Relaxed structures from a DFT study of Au on Li's site in LiTaO3 (R3c)

They can include metastable forms and reference structures, such as a clean host or a free molecule. Learned potentials proposed many of the starting structures, and made any amorphous part.

A periodic cell (AuLi37O114Ta38, charge +4), relaxed in r2SCAN with forces of up to 0.11 eV/Å left:
190
Lattice="7.706 10.3812 4.6005 12.8434 -1.483 -4.6005 -5.1374 11.8642 -4.6005" pbc="T T T"
Au 7.706 10.382 -8.941
O 8.359 9.005 -7.64
O 6.187 10.505 -7.64
O 8.571 11.637 -7.64
Li 5.108 8.856 -6.896
Li 10.325 8.895 -6.897
Li 7.683 13.395 -6.895
Ta 10.304 5.948 -6.187
Ta 2.568 10.349 -6.187
Ta 10.246 14.848 -6.186
Ta 7.706 10.382 -6.018
O 4.504 7.474 -5.252
O 9.619 7.498 -5.277
O 11.826 9.063 -5.251
O 4.252 10.168 -5.278
O 9.247 13.481 -5.277
O 6.789 14.61 -5.252
O 12.201 2.993 -5.237
O 9.272 4.625 -5.239
O 6.793 5.721 -5.248
O 11.923 5.729 -5.229
O 6.736 9.019 -5.226
O 1.567 9.057 -5.229
O -0.941 10.185 -5.237
O 9.372 10.223 -5.227
O 1.937 11.905 -5.24
O 7.011 11.904 -5.227
O 12.2 11.922 -5.248
O 4.126 13.504 -5.247
O 11.909 14.617 -5.24
O 9.627 16.361 -5.23
O 11.859 17.97 -5.236
Li 10.294 3.028 -4.609
Li 2.566 7.408 -4.579
Li 12.851 7.417 -4.579
Li 0.043 11.816 -4.61
Li 7.701 16.32 -4.579
Li 12.78 16.3 -4.609
Li 7.72 7.383 -4.55
Li 5.102 11.869 -4.549
Li 10.296 11.893 -4.549
Ta 10.121 0.121 -3.986
Ta -2.388 13.42 -3.986
Ta 15.384 17.605 -3.986
Ta 12.844 4.446 -3.885
Ta 7.742 4.453 -3.913
Ta -0.004 8.9 -3.885
Ta 5.105 8.889 -3.872
Ta 10.299 8.875 -3.872
Ta 2.553 13.314 -3.912
Ta 7.714 13.381 -3.871
Ta 12.822 13.378 -3.913
Ta 10.276 17.799 -3.885
O 8.714 3.111 -2.953
O 13.86 3.114 -2.95
O 11.191 4.223 -2.95
O 0.629 10.444 -2.951
O 5.773 10.429 -2.95
O 0.905 13.145 -2.953
O 13.498 14.891 -2.954
O 11.298 16.48 -2.951
O 10.923 19.346 -2.951
O 8.625 -0.185 -2.933
O 5.778 1.536 -2.949
O 10.931 1.507 -2.95
O 3.572 3.132 -2.942
O 6.06 4.255 -2.943
O 3.214 5.995 -2.945
O 8.35 5.976 -2.943
O 13.484 5.968 -2.931
O 0.994 7.586 -2.93
O 6.136 7.582 -2.94
O 11.279 7.557 -2.938
O -1.666 8.687 -2.95
O 3.473 8.701 -2.938
O 8.632 8.685 -2.949
O 13.751 8.686 -2.945
O 10.916 10.423 -2.941
O 16.051 10.428 -2.943
O -1.593 12.026 -2.949
O 3.568 12.027 -2.943
O 8.713 12.033 -2.949
O 13.835 12.02 -2.942
O 6.065 13.142 -2.94
O 11.199 13.144 -2.943
O 16.331 13.136 -2.949
O -1.906 14.87 -2.934
O 3.223 14.871 -2.943
O 8.365 14.889 -2.938
O 1.009 16.476 -2.949
O 6.152 16.466 -2.945
O 16.398 16.463 -2.933
O 3.494 17.587 -2.942
O 8.64 17.594 -2.93
O 13.779 17.614 -2.949
Li 7.679 1.496 -2.256
Li 10.277 5.921 -2.295
Li 15.381 5.914 -2.295
Li -0.001 5.968 -2.295
Li 5.139 5.967 -2.28
Li 2.557 10.384 -2.295
Li 7.706 10.381 -2.277
Li 12.812 10.366 -2.28
Li 0.024 14.847 -2.256
Li 5.165 14.811 -2.28
Li 10.282 14.839 -2.295
Li 15.413 14.801 -2.257
Li 7.737 19.263 -2.295
Ta 5.184 3.03 -1.66
Ta 0.073 3.053 -1.686
Ta 17.869 7.435 -1.686
Ta 15.334 11.873 -1.66
Ta 2.601 16.243 -1.659
Ta 5.176 20.656 -1.686
Ta 10.279 2.941 -1.603
Ta 2.56 7.409 -1.584
Ta 7.706 7.418 -1.596
Ta 12.853 7.411 -1.584
Ta -0.025 11.873 -1.604
Ta 5.139 11.863 -1.596
Ta 10.273 11.863 -1.596
Ta 7.705 16.325 -1.584
Ta 12.863 16.331 -1.604
O 1.808 0.034 -0.652
O 4.15 1.598 -0.682
O 19.616 10.448 -0.651
O 17.092 11.695 -0.683
O 1.877 17.854 -0.682
O 1.693 20.664 -0.652
O 1.658 2.745 -0.644
O 6.778 2.751 -0.649
O 4.488 4.484 -0.631
O 9.624 4.478 -0.643
O 1.549 6.089 -0.645
O 6.687 6.101 -0.641
O 11.84 6.086 -0.641
O 4.204 7.209 -0.625
O 9.352 7.194 -0.637
O 14.503 7.196 -0.646
O 7.066 8.949 -0.648
O 12.205 8.936 -0.625
O 1.919 8.951 -0.642
O 17.343 8.964 -0.644
O 9.268 10.545 -0.647
O 14.424 10.545 -0.63
O 4.123 10.551 -0.636
O 11.923 11.64 -0.642
O 1.634 11.674 -0.643
O 6.785 11.653 -0.648
O 4.508 13.406 -0.642
O 9.644 13.401 -0.637
O 14.779 13.395 -0.65
O 1.561 15.001 -0.649
O 6.709 15.002 -0.624
O 11.861 14.995 -0.642
O 4.207 16.118 -0.63
O 9.36 16.11 -0.641
O 7.066 17.861 -0.646
O 4.116 19.438 -0.643
Li 5.144 8.91 -0.052
Li 10.261 8.898 -0.052
Li 7.713 13.336 -0.052
Li 2.562 4.494 0.014
Li 7.682 4.452 -0.02
Li 15.376 8.87 0.013
Li 12.853 13.325 -0.021
Li 2.583 13.367 -0.02
Li 5.179 17.78 0.014
Ta 5.135 5.932 0.707
Ta 10.263 5.871 0.661
Ta 2.521 10.423 0.66
Ta 7.706 10.382 0.692
Ta 12.845 10.381 0.707
Ta 5.137 14.833 0.707
Ta 10.334 14.851 0.66
O 8.716 9.053 1.642
O 6.051 10.172 1.643
O 8.351 11.921 1.642
O 3.485 5.712 1.666
O 10.929 7.436 1.661
O 5.782 7.467 1.69
O 3.543 9.064 1.662
O 13.861 9.063 1.666
O 11.193 10.174 1.691
O 6.142 13.506 1.691
O 8.646 14.647 1.662
O 5.771 16.373 1.666
Li 7.714 7.416 2.191
Li 5.132 11.857 2.193
Li 10.27 11.873 2.189

A periodic cell (AuLi15O48Ta16, charge +4), relaxed in HSE06 with forces of up to 0.18 eV/Å left:
80
Lattice="5.1374 -8.8982 0 -5.1374 -8.8982 0 -5.1374 -2.9661 -9.201" pbc="T T T"
Li -2.66 -16.288 -9.181
Li -7.634 -16.246 -9.177
Li -5.105 -11.958 -9.184
Au 0.003 -11.863 -8.876
Ta -5.138 -14.829 -8.466
Ta -7.522 -10.329 -8.537
Ta -2.704 -10.251 -8.533
Ta -5.181 -6.119 -8.539
O -4.264 -19.532 -7.602
O -1.497 -11.726 -7.599
O -4.503 -4.331 -7.601
O -4.108 -16.127 -7.518
O -6.776 -15.067 -7.521
O -1.628 -15.048 -7.511
O -4.523 -13.283 -7.526
O -6.7 -11.679 -7.506
O -4.194 -10.587 -7.496
O -7.07 -8.864 -7.5
O -1.938 -8.854 -7.517
O -4.141 -7.239 -7.498
Li -5.157 -17.733 -6.944
Li -7.639 -13.358 -6.947
Li -2.61 -13.4 -6.946
Li -5.135 -8.899 -6.732
Ta -2.586 -16.325 -6.154
Ta -5.116 -11.88 -6.152
Ta -2.567 -7.392 -6.153
Ta 0.002 -11.868 -5.966
O -3.616 -17.638 -5.232
O -3.199 -14.787 -5.195
O -6.135 -13.172 -5.188
O -0.956 -13.224 -5.164
O -3.464 -12.108 -5.226
O -0.692 -10.351 -5.171
O -5.734 -10.336 -5.225
O -3.584 -8.696 -5.22
O -6.086 -7.651 -5.218
O -0.935 -7.627 -5.188
O -3.187 -5.84 -5.233
O -3.478 -3.117 -5.166
Li -5.136 -14.83 -4.717
Li -2.655 -10.37 -4.605
Li -7.646 -10.31 -4.608
Li -5.099 -6.015 -4.605
Ta -2.579 -13.408 -3.874
Ta -5.138 -8.899 -3.872
Ta -0.043 -8.865 -3.875
Ta -2.517 -4.428 -3.871
O -1.648 -18.032 -2.941
O -1.579 -14.664 -2.857
O -4.223 -13.549 -2.904
O 0.956 -13.549 -2.898
O -1.935 -11.843 -2.904
O -4.106 -10.203 -2.936
O 0.985 -10.194 -2.897
O -1.634 -9.095 -2.861
O 0.652 -7.362 -2.906
O -4.519 -7.348 -2.941
O -1.564 -5.778 -2.902
O -1.918 -2.929 -2.864
Li -2.519 -16.356 -2.362
Li -5.124 -11.803 -2.37
Li -2.627 -7.435 -2.371
Li 0.001 -11.865 -2.235
Ta 0.003 -5.937 -1.693
Ta 0.083 -14.766 -1.636
Ta -2.55 -10.489 -1.641
Ta 2.472 -10.345 -1.639
O -0.909 -16.254 -0.591
O -0.601 -13.318 -0.611
O -3.61 -11.692 -0.619
O 1.569 -11.657 -0.606
O -0.96 -10.608 -0.607
O -3.345 -8.875 -0.593
O 1.963 -8.816 -0.625
O -0.968 -7.281 -0.628
O -3.476 -6.177 -0.62
O 1.651 -6.1 -0.625
O -0.678 -4.417 -0.63
O -0.877 -1.561 -0.589

A periodic cell (AuLi15O48Ta16, charge +3, net moment 1 μB), relaxed in HSE06 with forces of up to 0.20 eV/Å left:
80
Lattice="5.1374 -8.8982 0 -5.1374 -8.8982 0 -5.1374 -2.9661 -9.201" pbc="T T T"
Li -7.636 -16.26 -9.176
Li -2.627 -16.28 -9.179
Li -5.11 -11.937 -9.179
Au 0.028 -11.883 -8.945
Ta -5.137 -14.833 -8.466
Ta -7.546 -10.332 -8.533
Ta -2.681 -10.259 -8.533
Ta -5.146 -6.086 -8.482
O -4.243 -19.547 -7.622
O -1.492 -11.731 -7.634
O -4.115 -16.135 -7.519
O -6.777 -15.075 -7.52
O -1.636 -15.062 -7.518
O -4.523 -13.287 -7.523
O -6.702 -11.682 -7.513
O -4.198 -10.595 -7.502
O -7.068 -8.865 -7.502
O -1.932 -8.861 -7.503
O -4.137 -7.289 -7.495
O -4.477 -4.475 -7.441
Li -2.595 -13.383 -6.953
Li -5.148 -17.768 -6.924
Li -7.651 -13.374 -6.912
Li -5.134 -8.914 -6.751
Ta -2.582 -16.32 -6.157
Ta -5.128 -11.877 -6.16
Ta -2.561 -7.405 -6.148
Ta 0.012 -11.885 -6.029
O -3.601 -17.638 -5.23
O -3.211 -14.783 -5.208
O -6.144 -13.172 -5.198
O -0.989 -13.2 -5.187
O -3.474 -12.09 -5.233
O -5.742 -10.332 -5.225
O -0.659 -10.346 -5.206
O -3.575 -8.707 -5.206
O -6.084 -7.643 -5.215
O -0.927 -7.629 -5.19
O -3.183 -5.861 -5.221
O -3.48 -3.123 -5.172
Li -5.146 -14.83 -4.678
Li -2.618 -10.37 -4.61
Li -7.655 -10.328 -4.591
Li -5.118 -5.983 -4.593
Ta -2.594 -13.388 -3.891
Ta -5.134 -8.9 -3.868
Ta -0.023 -8.868 -3.875
Ta -2.539 -4.43 -3.868
O -1.643 -18.023 -2.93
O -1.57 -14.636 -2.912
O -4.231 -13.549 -2.91
O 0.941 -13.538 -2.925
O -1.937 -11.836 -2.918
O -4.114 -10.206 -2.922
O 0.997 -10.198 -2.903
O -1.628 -9.11 -2.885
O 0.646 -7.359 -2.908
O -4.521 -7.35 -2.929
O -1.572 -5.773 -2.901
O -1.922 -2.925 -2.878
Li -2.506 -16.322 -2.33
Li 0.008 -11.868 -2.251
Li -5.143 -11.804 -2.303
Li -2.62 -7.443 -2.347
Ta -0.012 -5.915 -1.667
Ta 0.048 -14.77 -1.62
Ta -2.536 -10.487 -1.637
Ta 2.49 -10.353 -1.625
O -1.051 -16.076 -0.661
O -0.602 -13.272 -0.634
O -3.588 -11.694 -0.602
O 1.578 -11.66 -0.6
O -0.946 -10.595 -0.608
O -3.29 -8.878 -0.632
O 1.955 -8.825 -0.624
O -0.986 -7.277 -0.639
O -3.492 -6.168 -0.616
O 1.614 -6.094 -0.603
O -0.66 -4.402 -0.625
O -0.874 -1.616 -0.62

A periodic cell (AuLi15O48Ta16, charge +2, net moment 2 μB), relaxed in HSE06 with forces of up to 0.29 eV/Å left:
80
Lattice="5.1374 -8.8982 0 -5.1374 -8.8982 0 -5.1374 -2.9661 -9.201" pbc="T T T"
Li -7.656 -16.286 -9.176
Li -2.608 -16.285 -9.176
Li -5.136 -11.915 -9.177
Au 0.005 -11.863 -9.046
Ta -5.137 -14.831 -8.47
Ta -7.594 -10.331 -8.497
Ta -2.668 -10.309 -8.496
Ta -5.15 -6.057 -8.498
O -4.192 -19.487 -7.526
O -4.113 -16.131 -7.517
O -6.777 -15.064 -7.522
O -1.629 -15.045 -7.512
O -4.518 -13.289 -7.523
O -6.701 -11.681 -7.508
O -1.57 -11.684 -7.526
O -4.226 -10.577 -7.505
O -1.937 -8.857 -7.514
O -7.043 -8.841 -7.509
O -4.136 -7.271 -7.502
O -4.5 -4.413 -7.532
Li -5.137 -17.771 -6.905
Li -7.684 -13.363 -6.915
Li -2.586 -13.363 -6.912
Li -5.135 -8.899 -6.775
Ta -2.572 -16.313 -6.161
Ta -5.136 -11.873 -6.161
Ta -2.561 -7.415 -6.16
Ta 0 -11.866 -6.07
O -3.582 -17.63 -5.228
O -3.203 -14.778 -5.212
O -6.141 -13.182 -5.207
O -0.993 -13.19 -5.204
O -3.49 -12.081 -5.223
O -5.752 -10.336 -5.215
O -0.646 -10.336 -5.208
O -3.575 -8.713 -5.21
O -6.077 -7.636 -5.207
O -0.922 -7.626 -5.207
O -3.196 -5.874 -5.232
O -3.493 -3.162 -5.2
Li -5.134 -14.831 -4.635
Li -7.677 -10.36 -4.593
Li -2.595 -10.371 -4.596
Li -5.129 -5.962 -4.594
Ta -2.586 -13.369 -3.884
Ta -5.137 -8.9 -3.862
Ta -0.011 -8.876 -3.883
Ta -2.544 -4.451 -3.883
O -1.639 -18.022 -2.916
O -1.563 -14.638 -2.915
O 0.937 -13.55 -2.925
O -4.217 -13.548 -2.908
O -1.925 -11.825 -2.929
O -4.12 -10.202 -2.909
O 0.994 -10.211 -2.922
O -1.621 -9.118 -2.917
O -4.513 -7.363 -2.915
O 0.653 -7.365 -2.912
O -1.568 -5.775 -2.906
O -1.946 -2.929 -2.92
Li -2.515 -16.317 -2.3
Li 0.004 -11.868 -2.265
Li -2.594 -7.457 -2.301
Li -0.023 -2.92 -2.292
Ta 0.047 -14.772 -1.622
Ta -2.536 -10.455 -1.624
Ta 2.494 -10.375 -1.622
Ta 0.001 -5.937 -1.634
O -1.041 -16.11 -0.666
O -3.151 -8.834 -0.668
O -0.936 -1.744 -0.663
O -0.618 -13.292 -0.625
O -3.575 -11.685 -0.604
O 1.555 -11.687 -0.621
O -0.929 -10.605 -0.618
O 1.951 -8.852 -0.609
O -0.978 -7.249 -0.613
O -3.503 -6.151 -0.602
O 1.63 -6.12 -0.609
O -0.646 -4.421 -0.616

A periodic cell (AuLi15O48Ta16, charge +1, net moment 1 μB), relaxed in HSE06 with forces of up to 0.16 eV/Å left:
80
Lattice="5.1374 -8.8982 0 -5.1374 -8.8982 0 -5.1374 -2.9661 -9.201" pbc="T T T"
Li -2.559 -7.415 -9.178
Li -5.168 -11.846 -9.144
Ta -5.15 -14.84 -8.461
Ta -2.584 -10.388 -8.467
Ta -7.673 -10.319 -8.439
Ta -5.154 -6.001 -8.436
O -4.14 -19.468 -7.45
O -4.132 -16.136 -7.501
O -6.8 -15.052 -7.53
O -1.641 -15.045 -7.477
O -4.516 -13.309 -7.516
O -6.695 -11.677 -7.513
O -1.595 -11.668 -7.466
O -4.207 -10.6 -7.513
O -1.94 -8.855 -7.523
O -7.025 -8.811 -7.499
O -4.142 -7.282 -7.507
O -4.506 -4.439 -7.498
Li -2.569 -13.331 -6.898
Li -0.007 -8.912 -6.913
Li -2.567 -4.442 -6.88
Li -5.12 -8.926 -6.844
Ta -2.572 -16.318 -6.167
Ta -5.136 -11.867 -6.174
Ta -0.002 -11.859 -6.19
Ta -2.571 -7.425 -6.178
O -3.559 -17.632 -5.206
O -3.211 -14.783 -5.205
O -6.144 -13.175 -5.213
O -1.006 -13.165 -5.212
O -3.504 -12.075 -5.21
O -5.764 -10.329 -5.227
O -0.625 -10.321 -5.241
O -3.582 -8.722 -5.219
O -6.08 -7.618 -5.186
O -0.919 -7.615 -5.229
O -3.192 -5.901 -5.216
O -3.511 -3.204 -5.209
Li -2.566 -10.375 -4.66
Li 0.01 -14.817 -4.579
Li -7.697 -10.41 -4.629
Li -0.011 -5.913 -4.563
Ta -2.573 -13.38 -3.91
Ta -5.156 -8.889 -3.885
Ta -0.015 -8.869 -3.928
Ta -2.557 -4.452 -3.888
O -1.639 -9.119 -2.968
O -1.65 -18.038 -2.91
O -1.558 -14.643 -2.916
O 0.933 -13.58 -2.916
O -4.189 -13.544 -2.914
O -1.903 -11.823 -2.919
O -4.133 -10.203 -2.916
O 0.942 -10.23 -2.938
O -4.511 -7.373 -2.913
O 0.629 -7.369 -2.921
O -1.549 -5.749 -2.905
O -1.966 -2.919 -2.921
Li 0.007 -11.913 -2.292
Li -2.551 -7.419 -2.295
Li 2.584 -7.4 -2.268
Li -0.038 -2.993 -2.301
Ta -2.485 -10.444 -1.674
Ta 0.026 -14.79 -1.59
Ta 2.412 -10.38 -1.64
Ta 0.03 -5.935 -1.579
O 1.485 -11.72 -0.655
O -2.997 -8.697 -0.736
O -1.005 -16.16 -0.646
O -0.66 -13.31 -0.615
O -3.61 -11.586 -0.609
O -0.938 -10.593 -0.608
O 1.908 -8.845 -0.629
O -0.946 -7.183 -0.557
O -3.515 -6.11 -0.573
O 1.674 -6.136 -0.625
O -0.6 -4.381 -0.621
Au -4.964 -9.154 -0.511
O -1.151 -1.795 -0.526
Li 2.566 -13.309 -0.011

A periodic cell (AuLi15O48Ta16), relaxed in HSE06:
80
Lattice="5.1374 -8.8982 0 -5.1374 -8.8982 0 -5.1374 -2.9661 -9.201" pbc="T T T"
Li -2.552 -16.293 -9.179
Li -5.167 -11.869 -9.176
Li -2.554 -7.439 -9.176
Ta -5.144 -14.834 -8.475
Ta -7.701 -10.356 -8.45
Ta -2.6 -10.387 -8.454
Ta -5.127 -5.954 -8.452
O -4.128 -16.139 -7.515
O -6.78 -15.052 -7.521
O -1.631 -15.044 -7.498
O -4.512 -13.296 -7.525
O -6.708 -11.683 -7.493
O -1.609 -11.666 -7.452
O -4.234 -10.584 -7.512
O -1.941 -8.858 -7.504
O -7.045 -8.833 -7.517
O -4.133 -7.27 -7.507
O -4.497 -4.457 -7.45
O -4.159 -19.457 -7.44
Li -2.572 -13.346 -6.874
Li -5.139 -8.901 -6.858
Li -0.004 -8.899 -6.868
Li -2.57 -4.454 -6.865
Ta -2.566 -16.318 -6.18
Ta -5.144 -11.866 -6.178
Ta -0.001 -11.869 -6.195
Ta -2.573 -7.427 -6.179
O -3.564 -17.621 -5.215
O -3.203 -14.783 -5.221
O -6.14 -13.183 -5.215
O -1.013 -13.165 -5.219
O -3.506 -12.074 -5.217
O -5.762 -10.333 -5.219
O -0.616 -10.331 -5.224
O -3.579 -8.724 -5.216
O -6.072 -7.637 -5.212
O -0.926 -7.624 -5.219
O -3.195 -5.895 -5.219
O -3.506 -3.194 -5.213
Li -0.005 -14.829 -4.6
Li -2.56 -10.378 -4.602
Li -2.568 -1.495 -4.601
Li 0.001 -5.934 -4.55
Ta -2.577 -13.359 -3.901
Ta -5.143 -8.901 -3.879
Ta -0.011 -8.892 -3.9
Ta -2.565 -4.452 -3.896
O -1.636 -9.135 -2.959
O -4.499 -7.347 -2.953
O -1.956 -2.913 -2.953
O -1.658 -18.017 -2.942
O -1.549 -14.641 -2.947
O -4.2 -13.554 -2.919
O 0.928 -13.54 -2.919
O -1.909 -11.827 -2.926
O -4.117 -10.23 -2.949
O 0.981 -10.221 -2.918
O 0.631 -7.373 -2.921
O -1.572 -5.755 -2.91
Li -0.003 -11.868 -2.273
Li -2.531 -7.431 -2.282
Li 2.561 -7.382 -2.277
Li -0.037 -2.994 -2.277
Ta 0.026 -14.779 -1.612
Ta -2.535 -10.448 -1.62
Ta 2.495 -10.394 -1.613
Ta 0.002 -5.935 -1.564
O -1.143 -15.968 -0.656
O -2.936 -8.811 -0.67
O -0.625 -13.281 -0.632
O -3.564 -11.688 -0.603
O 1.535 -11.705 -0.631
O -0.914 -10.623 -0.633
Au -5.092 -8.902 -0.598
O 1.94 -8.862 -0.608
O -0.97 -7.213 -0.576
O -3.51 -6.141 -0.599
O 1.614 -6.131 -0.587
O -0.621 -4.425 -0.595
O -1.029 -1.897 -0.642

A periodic cell (AuLi15O48Ta16, charge +2), relaxed in HSE06 with forces of up to 0.21 eV/Å left:
80
Lattice="5.1374 -8.8982 0 -5.1374 -8.8982 0 -5.1374 -2.9661 -9.201" pbc="T T T"
Li -2.537 -16.287 -9.129
Li -5.373 -11.856 -9.027
Ta -5.166 -14.805 -8.459
Ta -7.783 -10.349 -8.45
Ta -2.575 -10.308 -8.36
Ta -5.103 -6.006 -8.42
O -4.506 -13.252 -7.556
O -4.239 -10.609 -7.554
O -4.15 -16.102 -7.512
O -1.647 -15.053 -7.528
O -6.778 -15.028 -7.475
O -6.734 -11.677 -7.538
O -7.126 -8.858 -7.499
O -4.122 -7.312 -7.476
O -4.197 -19.47 -7.401
O -1.897 -8.819 -7.446
O -4.56 -4.467 -7.429
O -1.644 -11.617 -7.307
Li -7.739 -13.31 -6.974
Li -5.099 -17.778 -6.891
Li -2.579 -13.347 -6.881
Li -5.2 -8.929 -6.876
Ta -2.595 -16.297 -6.167
Ta -5.142 -11.885 -6.177
Ta -2.574 -7.408 -6.159
Ta -0.016 -11.882 -6.144
O -5.747 -10.316 -5.289
O -3.612 -17.583 -5.202
O -3.207 -14.769 -5.192
O -6.146 -13.209 -5.237
O -3.547 -12.091 -5.175
O -3.556 -8.731 -5.198
O -6.08 -7.622 -5.239
O -0.953 -7.6 -5.15
O -3.254 -5.901 -5.185
O -3.481 -3.18 -5.194
O -1.011 -13.168 -5.132
O -0.615 -10.352 -5.113
Li -7.688 -10.324 -4.818
Li -0.057 -14.847 -4.636
Li -2.585 -10.416 -4.573
Li 0.024 -5.933 -4.528
Ta -2.55 -4.509 -3.966
Ta -2.596 -13.37 -3.858
Ta -5.134 -8.894 -3.918
Ta -0.081 -8.871 -3.88
O -1.678 -18.078 -3.067
O -1.569 -14.636 -2.852
O -4.206 -13.615 -2.863
O 0.96 -13.466 -2.909
O -2.003 -11.795 -2.878
O -4.156 -10.2 -2.92
O -1.671 -9.087 -2.856
O 0.64 -7.402 -2.878
O -4.572 -7.338 -2.911
O -1.56 -5.763 -2.91
O -1.873 -2.974 -2.946
O 0.966 -10.19 -2.823
Li -2.582 -16.323 -2.452
Li -5.094 -11.919 -2.288
Li -0.092 -11.823 -2.289
Li -2.594 -7.393 -2.282
Ta 2.532 -10.548 -1.791
Ta 0.095 -14.68 -1.648
Ta -2.606 -10.42 -1.58
Ta -0.03 -6.003 -1.549
O -0.783 -1.93 -0.778
O -0.618 -13.203 -0.656
O 1.574 -11.632 -0.602
O -0.991 -10.532 -0.58
O -3.521 -8.88 -0.594
O 2.668 -8.878 -0.614
Au 4.69 -8.902 -0.573
O -1.087 -7.312 -0.626
O 1.634 -6.265 -0.582
O -3.451 -6.107 -0.64
O -3.523 -11.723 -0.549
O -0.599 -4.49 -0.543
O -0.816 -15.881 -0.37
Li -2.546 -13.377 -0.096

A periodic cell (AuLi15O48Ta16, charge +4), relaxed in DD-RSH-CAM with forces of up to 0.22 eV/Å left:
80
Lattice="5.1374 -8.8982 0 -5.1374 -8.8982 0 -5.1374 -2.9661 -9.201" pbc="T T T"
Li -2.663 -16.283 -9.189
Li -7.628 -16.247 -9.185
Li -5.109 -11.963 -9.192
Au 0.003 -11.865 -8.867
Ta -5.137 -14.829 -8.472
Ta -7.531 -10.334 -8.542
Ta -2.696 -10.255 -8.539
Ta -5.182 -6.108 -8.544
O -4.271 -19.548 -7.608
O -1.48 -11.723 -7.606
O -4.513 -4.317 -7.607
O -4.103 -16.108 -7.517
O -6.762 -15.081 -7.519
O -1.615 -15.06 -7.51
O -4.542 -13.288 -7.524
O -6.695 -11.662 -7.506
O -4.174 -10.604 -7.495
O -7.096 -8.873 -7.499
O -1.955 -8.859 -7.516
O -4.135 -7.213 -7.498
Li -5.163 -17.723 -6.956
Li -7.627 -13.359 -6.959
Li -2.616 -13.409 -6.958
Li -5.135 -8.899 -6.736
Ta -2.587 -16.324 -6.16
Ta -5.115 -11.88 -6.158
Ta -2.566 -7.392 -6.159
Ta 0.002 -11.868 -5.97
O -3.622 -17.617 -5.226
O -3.18 -14.789 -5.191
O -6.143 -13.154 -5.185
O -0.961 -13.206 -5.154
O -3.479 -12.122 -5.221
O -0.674 -10.356 -5.16
O -5.717 -10.338 -5.226
O -3.592 -8.68 -5.222
O -6.096 -7.666 -5.22
O -0.946 -7.642 -5.185
O -3.168 -5.845 -5.227
O -3.491 -3.13 -5.155
Li -5.137 -14.831 -4.735
Li -2.661 -10.371 -4.615
Li -7.644 -10.306 -4.617
Li -5.097 -6.02 -4.615
Ta -2.581 -13.408 -3.872
Ta -5.138 -8.898 -3.875
Ta -0.043 -8.861 -3.873
Ta -2.514 -4.43 -3.87
O -1.638 -18.043 -2.941
O -1.573 -14.65 -2.855
O -4.211 -13.566 -2.897
O 0.968 -13.568 -2.891
O -1.958 -11.844 -2.896
O -4.102 -10.19 -2.936
O 0.996 -10.174 -2.89
O -1.625 -9.106 -2.858
O -4.532 -7.351 -2.941
O 0.633 -7.363 -2.899
O -1.555 -5.761 -2.895
O -1.932 -2.931 -2.86
Li -2.518 -16.356 -2.378
Li -5.125 -11.803 -2.387
Li -2.628 -7.436 -2.388
Li 0.001 -11.866 -2.238
Ta 0.003 -5.936 -1.692
Ta 0.083 -14.778 -1.632
Ta -2.56 -10.482 -1.637
Ta 2.483 -10.339 -1.634
O -0.897 -16.261 -0.575
O -0.581 -13.326 -0.609
O -3.617 -11.682 -0.619
O 1.565 -11.635 -0.605
O -0.976 -10.622 -0.605
O -3.357 -8.881 -0.576
O 1.974 -8.815 -0.625
O -0.977 -7.263 -0.622
O -3.481 -6.187 -0.62
O 1.64 -6.116 -0.619
O -0.658 -4.418 -0.623
O -0.877 -1.548 -0.574

A periodic cell (AuLi15O48Ta16, charge +3, net moment 1 μB), relaxed in DD-RSH-CAM with forces of up to 0.13 eV/Å left:
80
Lattice="5.1374 -8.8982 0 -5.1374 -8.8982 0 -5.1374 -2.9661 -9.201" pbc="T T T"
Li -7.63 -16.26 -9.185
Li -2.636 -16.279 -9.19
Li -5.109 -11.941 -9.188
Au 0.037 -11.897 -8.927
Ta -5.136 -14.831 -8.471
Ta -7.552 -10.332 -8.539
Ta -2.675 -10.262 -8.543
Ta -5.15 -6.098 -8.503
O -4.241 -19.573 -7.621
O -1.47 -11.726 -7.637
O -4.108 -16.117 -7.517
O -6.764 -15.088 -7.518
O -1.621 -15.076 -7.521
O -4.541 -13.29 -7.521
O -6.695 -11.663 -7.515
O -4.177 -10.613 -7.5
O -7.093 -8.872 -7.501
O -1.949 -8.866 -7.501
O -4.132 -7.266 -7.495
O -4.48 -4.479 -7.43
Li -2.598 -13.389 -6.966
Li -5.153 -17.761 -6.934
Li -7.637 -13.374 -6.918
Li -5.132 -8.916 -6.757
Ta -2.582 -16.321 -6.159
Ta -5.126 -11.874 -6.163
Ta -2.56 -7.404 -6.149
Ta 0.009 -11.877 -6.014
O -3.608 -17.619 -5.225
O -3.193 -14.786 -5.208
O -6.151 -13.151 -5.197
O -0.993 -13.181 -5.182
O -3.487 -12.104 -5.228
O -5.725 -10.33 -5.226
O -0.647 -10.345 -5.197
O -3.583 -8.689 -5.206
O -6.093 -7.657 -5.216
O -0.938 -7.641 -5.185
O -3.164 -5.861 -5.221
O -3.495 -3.132 -5.165
Li -5.147 -14.827 -4.696
Li -2.626 -10.369 -4.617
Li -7.653 -10.324 -4.599
Li -5.116 -5.986 -4.597
Ta -2.593 -13.389 -3.891
Ta -5.133 -8.899 -3.87
Ta -0.025 -8.868 -3.87
Ta -2.541 -4.428 -3.865
O -1.63 -18.034 -2.928
O -1.562 -14.621 -2.913
O -4.219 -13.567 -2.906
O 0.954 -13.554 -2.919
O -1.958 -11.836 -2.912
O -4.11 -10.19 -2.922
O 1.007 -10.179 -2.895
O -1.62 -9.121 -2.878
O -4.537 -7.354 -2.928
O 0.63 -7.362 -2.903
O -1.564 -5.756 -2.9
O -1.936 -2.925 -2.872
Li -2.625 -7.442 -2.359
Li -2.499 -16.321 -2.338
Li 0.01 -11.872 -2.257
Li -5.142 -11.802 -2.32
Ta -0.011 -5.922 -1.672
Ta 0.041 -14.78 -1.618
Ta -2.544 -10.483 -1.636
Ta 2.499 -10.347 -1.625
O -1.06 -16.055 -0.655
O -0.581 -13.273 -0.633
O -3.595 -11.685 -0.603
O 1.576 -11.638 -0.596
O -0.96 -10.607 -0.606
O -3.296 -8.889 -0.614
O 1.971 -8.828 -0.623
O -0.999 -7.261 -0.635
O -3.507 -6.184 -0.614
O 1.597 -6.109 -0.594
O -0.649 -4.407 -0.624
O -0.871 -1.612 -0.604
